DFT results

DFT (PBEsol) gives Sn substituting for Bi in a sheet of GeBiSbTe4 (1 in 4) a calculated widest gap near the Fermi level of 0.638 eV and a calculated gap between filled and empty levels of 0.000 eV. HISS gives Al$_2$AgLiSe$_4$ (I$\bar{4}$2m) a calculated widest gap near the Fermi level of 3.007 eV and a calculated gap between filled and empty levels of 3.007 eV. DD-r2SCANH predicts that a neutral v$_\text{O}$ center (site 3 of 4) in Zn$_2$MgO$_3$ (P$\bar{3}$m1) (48 atoms/cell) has a calculated widest gap near the Fermi level of 2.464 eV and a calculated gap between filled and empty levels of 2.464 eV. When Zn2MgO3 (alloy, P63mc) is measured, the band gap is 3.99 eV (film, optical transmission). r2SCAN+D3(BJ) gives a neutral v$_\text{Cd}$ center (site 1 of 2) in SnCd$_2$GeAs$_4$ (I$\bar{4}$) (32 atoms/cell) a calculated widest gap near the Fermi level of 0.218 eV and a calculated gap between filled and empty levels of 0.000 eV.